DFT results

tetragonal TaTi in P4/nmm, no. 129 (-3% (100) biaxial strain) was studied in SCAN, where its average volume per atom equals 16.9 Å³/atom.
Within WC, TiSn2NbTe8 in P3m1 is found to have an electronic density of states near the Fermi level (within about 0.4 eV) of 0.609 states/eV per atom.
MgCdCl2 in C2/m was studied in PET-OMat-S (machine-learned potential) (remark: doubtful: it includes the strain energy of another functional's geometry), where its energy difference ΔE with respect to the R-3m phase equals -1.69 meV/atom.
Experimentally, Mg2C3 (Pnnm) has a = 5.279 Å (powder X-ray diffraction, on the paper's own axes) and a density of 2.21 g/cm³ (X-ray density). Mg2C3 in Pnnm was studied in HSE06, where its lattice constant a equals 5.266 Å, its b lattice parameter equals 6.395 Å, its lattice parameter c equals 3.717 Å, its density equals 2.246 g cm⁻³, its average nearest-neighbor distance ⟨d_NN⟩ equals 1.668 Å and its smallest first-neighbour distance of magnesium equals 2.190 Å.
Within HSE06+BSE, KAl2TaO6 in R-3 is found to have a ground-state direct-exciton binding energy of 1.378 eV, a lowest optically allowed excitonic transition energy of 4.934 eV and a BSE refractive index at 589 nm of 2.036.
orthorhombic VRhCoNi in Pmmm, no. 47 was studied in r2SCAN (remark: doubtful: it includes the strain energy of another functional's geometry), where its formation energy per atom equals -0.23 eV/atom.
Al2SSe2 in I41md (-3.6% uniaxial strain along [110]) was studied in HSE06, where its average transverse strain equals 1.494 %.
In the lab, unstrained Mo3Te4 (hR15, R-3) shows a band gap of 0 eV (a metal, no gap). Within HISS, rhombohedral Mo3Te4 in R-3, no. 148 (-1% [0001] uniaxial strain) is found to have a calculated bandgap of 0.00 eV.
Within LDA, tetragonal CaCN2 in I-42d, no. 122 is found to have a calculated lowest direct band-gap energy E_dir of 3.418 eV.
In experiments on Co2N (Pnnm), the volume is 9.52 Å³/atom (diffraction). Co2N in Pbcn was studied in HSEsol, where its average volume per atom equals 8.4 Å³/atom.
Within PBEsol+DMFT, tetragonal ordered NiS0.5Se0.5 in P-4m2, no. 115 is found to have a largest screened d-shell local moment in the paramagnetic phase of 0.217 Bohr magnetons, a maximum short-time (τ = 0) d-shell moment of 1.012 Bohr magnetons and a m*/m_band of 1.664.
Within DD-r2SCANH, zircon-type LaVO4 is found to have a calculated lowest direct band-gap energy E_dir of 5.622 eV.
Within PBEsol, tetragonal Ti3Mo5 in P4/mmm, no. 123 is found to have an elastic modulus C33 of 314.0 GPa, an elastic modulus C44 of 48.03 GPa, a Poisson's ratio (Voigt–Reuss–Hill average) of 0.354, a polycrystalline longitudinal sound velocity of 5.861 km/s, a transverse acoustic velocity v_T in polycrystalline form of 2.787 km/s and a Debye characteristic temperature from elastic data of 376.0 K.
trigonal AgScSe2 in P3m1, no. 156 was studied in DD-r2SCANH, where its calculated bandgap equals 2.10 eV.
tetragonal Sc2PtCu2 in I4/mmm, no. 139 was studied in vdW-DF3-opt2, where its electronic density of states near the Fermi level (within about 0.2 eV) equals 0.393 states/eV per atom.
NbMoSi2C4 in P3m1 was studied in MACE-MPA-0 (machine-learned potential) (remark: without LO-TO splitting), where its highest-frequency Γ mode without LO–TO splitting equals 659 cm-1.
orthorhombic Ru2Cu7 in Immm, no. 71 was studied in r2SCAN, where its formation energy per atom equals 0.08 eV/atom.
Within HSE06, Mn2Ag2AsS6 in C2 (remark: doubtful: it includes the strain energy of another functional's geometry) is found to have a relative energy taking the C2/m atomic ordering with 67% unlike-species pairs as zero of -57.56 meV/atom.
cubic SrHfGe2O6 in F-43m, no. 216 was studied in TASK (remark: doubtful), where its electron band mass equals 0.40 m_0.
tetragonal Ba2Ga3Al4Ge in P-4m2, no. 115 was studied in r2SCAN, where its calculated bandgap equals 0.00 eV.
C3H9ClSi in P21/m (at 0.5 GPa) was studied in rVV10 (remark: doubtful), where its reciprocal of the direction-averaged inverse hole effective mass equals 1.752 m_0.
rhombohedral InTlF6 in R-3, no. 148 (fixed BiTlF6 cell) was studied in r2SCAN, where its average nearest-neighbor distance ⟨d_NN⟩ equals 2.112 Å and its average In-site bond length (6 nearest neighbors) equals 2.101 Å.
monoclinic FePt5 in C2/m, no. 12 was studied in PET-OMat-S (machine-learned potential) (remark: without LO-TO splitting), where its highest-frequency Γ mode without LO–TO splitting equals 204 cm-1.
Within PET-OMat-S (machine-learned potential), rhombohedral KYCl2Br2 in R3m, no. 160 is found to have an elastic modulus C11 of 23.69 GPa, an elastic modulus C12 of 34.86 GPa, an elastic modulus C13 of 14.42 GPa, an elastic modulus C33 of 26.44 GPa and an elastic modulus C44 of 11.60 GPa.
cubic Rb2RuI6 in Fm-3m, no. 225 was studied in r2SCAN, where its average volume per atom equals 40.3 Å³/atom.
Within HSE06, rhombohedral Au6Cd in R-3, no. 148 (fixed Au6Ga cell) is found to have an electronic density of states near the Fermi level (within about 0.2 eV) of 0.247 states/eV per atom.
Within SevenNet-0 (machine-learned potential), ZrNi2Ge in P63/mmc (remark: without LO-TO splitting) is found to have a highest-frequency Γ mode without LO–TO splitting of 203 cm-1.
Within HSE06, MgMoF6 in P-31c (+0.8% biaxial strain in the (0001) plane) is found to have a maximum site-projected spin moment of 1.295 Bohr magnetons, a strain-induced change in total energy of 0.279 meV/atom and a direction-averaged in-plane stress σ_ip (positive for tension) of 0.415 GPa.
Within TASK, Nb3PbC in Cmcm is found to have a calculated bandgap of 0.00 eV.
cubic BaNi4InO7 in F-43m, no. 216 (moments at tetrahedral angles) was studied in LDA, where its calculated bandgap equals 0.00 eV.
SnTe3 in Pmmn was studied in r2SCAN+rVV10, where its electronic density of states near the Fermi level (within about 0.2 eV) equals 0.559 states/eV per atom.
triclinic C4H20Al4Cl2P2O6 in P-1, no. 2 was studied in SCAN, where its electron band mass equals 1.48 m_0.